{"compound": "Sc4Se3Te3", "space_group": "R-3m", "system": "(0001) biaxial strain, ε = +1.5%", "method": "HSE06+D3", "calculated bandgap [eV]": 1.3}
{"compound": "GaCr", "space_group": "I-4m2", "method": "PBEsol", "DOS near EF (about ±0.4 eV) [states/eV per atom]": 1.061, "largest local magnetic moment (spin contribution) [μB]": 2.140}
{"compound": "NiZrAs", "space_group": "Cmcm", "system": "(001) biaxial strain, ε = +0.8%", "method": "r²SCAN+D3(BJ)", "distance from arsenic to the furthest atom in its first coordination sphere [Å]": 2.228, "strain perpendicular to the (001) plane [%]": -1.039}
{"compound": "MnNaRbH6", "space_group": "F-43m", "system": "at the lattice parameters of KNaMnH6", "method": "PBEsol", "remark": "doubtful", "orientationally averaged effective hole mass (harmonic average) [m_0]": 1.563}
{"compound": "gallium", "space_group": "R-3m", "system": "(0001) biaxial strain, ε = -2.25%", "method": "PET-MAD-S 1.6 (machine-learned potential)", "strain-induced change in total energy [meV/atom]": 8.002, "average in-plane stress (tensile positive) [GPa]": -2.775}
{"compound": "GaAg8", "space_group": "I4/mmm", "method": "PBEsol", "remark": "without LO-TO splitting", "highest Γ-point phonon frequency [cm⁻¹]": 159}
{"compound": "Lu4SnSiS2", "space_group": "I-4m2", "method": "r2SCAN", "DOS near EF (about ±0.2 eV) [states/eV per atom]": 0.163, "polycrystalline shear modulus in the Voigt-Reuss-Hill approximation [GPa]": 52.68, "Young's modulus (Voigt–Reuss–Hill average) [GPa]": 128.4, "C11 [GPa]": 189.7, "C12 [GPa]": 22.23, "C13 [GPa]": 20.46}
{"compound": "C2H9N11O8", "space_group": "C2/c", "system": "under 1 GPa pressure", "method": "r²SCAN+D3(BJ)", "remark": "doubtful: two programs disagree under rVV10", "CBM effective mass [m_0]": 5.42}
{"compound": "InPd2", "space_group": "C2/m", "method": "HISS", "DOS near EF (about ±0.2 eV) [states/eV per atom]": 0.224}
{"compound": "Al2NiRh4Cr", "space_group": "P4/mmm", "system": "at the lattice parameters of CrRh4NiGa2", "method": "PBEsol", "average nearest-neighbour interatomic distance [Å]": 2.567, "average Al-site bond length (8 nearest neighbors) [Å]": 2.568}
{"compound": "Ag4Pd3Mn", "space_group": "Immm", "system": "in the ferromagnetic phase", "method": "r2SCAN", "heat of formation [eV/atom]": -0.2}
{"compound": "HfSi3C4", "space_group": "Amm2", "system": "Amm2-type ordering", "method": "HSE06", "calculated bandgap [eV]": 1.8}
{"compound": "cubic sodium tantalum oxide", "method": "PET-OMat-S (machine-learned potential)", "polycrystalline shear modulus in the Voigt-Reuss-Hill approximation [GPa]": 109.3, "Young's modulus (Voigt–Reuss–Hill average) [GPa]": 275.9, "C11 [GPa]": 436.0, "C12 [GPa]": 71.50, "C44 [GPa]": 76.66, "Hill-averaged Poisson ratio": 0.262}
{"compound": "Sn6AgBa", "space_group": "P4/mmm", "method": "PBEsol", "DOS near EF (about ±0.2 eV) [states/eV per atom]": 0.443}
{"compound": "Cu3Co", "space_group": "Cmmm", "method": "PET-OMat-S (machine-learned potential)", "polycrystalline shear modulus in the Voigt-Reuss-Hill approximation [GPa]": 59.58, "Young's modulus (Voigt–Reuss–Hill average) [GPa]": 158.3, "Hill-averaged Poisson ratio": 0.328, "polycrystalline longitudinal sound velocity [km s⁻¹]": 5.098, "speed of sound (shear waves, polycrystal) [km s⁻¹]": 2.577, "Debye temperature derived from elastic moduli [K]": 380.5}
{"compound": "CdSb2", "space_group": "P-3m1", "method": "PBEsol", "heat of formation [eV/atom]": 0.1}
{"compound": "C6H16O14", "space_group": "P-1", "method": "HISS", "calculated bandgap [eV]": 7.7}
{"compound": "Al2Co3Zr", "space_group": "P4/mmm", "method": "PBEsol", "C33 [GPa]": 284.4, "C44 [GPa]": 78.42, "Hill-averaged Poisson ratio": 0.298, "polycrystalline longitudinal sound velocity [km s⁻¹]": 6.415, "speed of sound (shear waves, polycrystal) [km s⁻¹]": 3.438, "Debye temperature derived from elastic moduli [K]": 490.7}
{"compound": "Al2LuScO6", "space_group": "P-3m1", "method": "HSE06", "calculated bandgap [eV]": 5.7}
{"compound": "LiSeAsS", "space_group": "Cm", "system": "(100) biaxial strain, ε = +0.5%", "method": "MN12-SX", "calculated bandgap [eV]": 1.0}
{"compound": "SnHgCd2Te4", "space_group": "P1", "method": "PBEsol", "volume per atom [Å^3/atom]": 33}
{"compound": "Pd2CaSiP", "space_group": "I4mm", "method": "PET-OMat-S (machine-learned potential)", "bulk modulus [GPa]": 107}
{"compound": "tantalum arsenide", "space_group": "I41md", "system": "+1% uniaxial strain parallel to [100]", "expt.": "unstrained TaAs (tetragonal I4_1md, I41md): a = 3.433, c = 11.633 Å (80 K, synchrotron powder XRD)", "method": "r2SCAN", "length of lattice vector c [Å]": 11.71, "volumetric mass density [g/cc]": 12.21, "average nearest-neighbour interatomic distance [Å]": 2.612, "min. As–1NN distance [Å]": 2.608, "distance from arsenic to the furthest atom in its first coordination sphere [Å]": 2.623, "average lateral strain [%]": -0.380}
{"compound": "RuRh4Ni5", "space_group": "P3m1", "method": "r²SCAN-L", "magnetization M [μB per atom]": 0.4}